Computed values

Ba₄AsI₂Cl in P2/m, monoclinic
functional: r2SCAN+rVV10
theoretical bandgap: 0.00 eV

Zr₄TiTe₈ in C2/m, monoclinic
functional: HSE06
theoretical bandgap: 0.00 eV

Rb4NpPu3Te8 in R-3m
functional: HSE06
theoretical bandgap: 1.81 eV

TlCuZrSeS₂ in Cmcm, orthorhombic
functional: HSE06
theoretical bandgap: 1.22 eV

SrCaAs₂O₇ in P1̄, triclinic
functional: HSE06
theoretical bandgap: 5.70 eV

CsLiSeO₄ in P31c, trigonal
functional: HSE06
theoretical bandgap: 6.15 eV

RhSeCl in P3m1, trigonal
functional: HSE06
theoretical bandgap: 2.24 eV
expt.: RhSeCl (P63mc): band gap = 1.4 eV (powder, 295 K, transmission EELS onset)

Sr₂HgBi₂ in Cmc2₁, orthorhombic
functional: r2SCAN+rVV10
theoretical bandgap: 0.00 eV

NaUO₃ in R3c, rhombohedral
functional: r2SCAN+U
theoretical bandgap: 2.46 eV

Pd₈Cu₂Bi in C2/m, monoclinic
functional: r2SCAN
theoretical bandgap: 0.00 eV

LiMgSbO₄ in Imma, orthorhombic
functional: HSE06
theoretical bandgap: 4.44 eV

NiCo3Cr8S16 in R3m
functional: r2SCAN
theoretical bandgap: 0.47 eV

CsLi₂TeCl in I4mm, tetragonal
functional: HSE06
theoretical bandgap: 3.47 eV

CoFe(PO₄)₂ in P1, triclinic
functional: HSE06
theoretical bandgap: 1.72 eV

LiOH·H₂O in C2/m, monoclinic
functional: HSE06
theoretical bandgap: 6.80 eV

Fr2EuBr4 in I4/mmm
functional: r2SCAN+rVV10
theoretical bandgap: 0.79 eV

Sr2SnS3 in Immm
functional: HSE06
theoretical bandgap: 2.06 eV

LaYSn in I4/mmm, tetragonal
functional: r2SCAN
theoretical bandgap: 0.00 eV

SrAu₄ in I4/mmm, tetragonal
functional: r2SCAN
theoretical bandgap: 0.00 eV

β-TiBr₃
functional: HSE06
theoretical bandgap: 2.39 eV

AgCuGe₂Te₄ in Fmm2, orthorhombic
functional: HSE06
theoretical bandgap: 0.00 eV

C₂H₁₂Cl₆N₆Sn in C2/c, monoclinic
functional: r2SCAN+rVV10
theoretical bandgap: 3.15 eV

LiSr2Al(CN2)4 in C2/c
functional: HSE06
theoretical bandgap: 4.84 eV

RbCrP2Se2S5 in C2
functional: HSE06
theoretical bandgap: 2.78 eV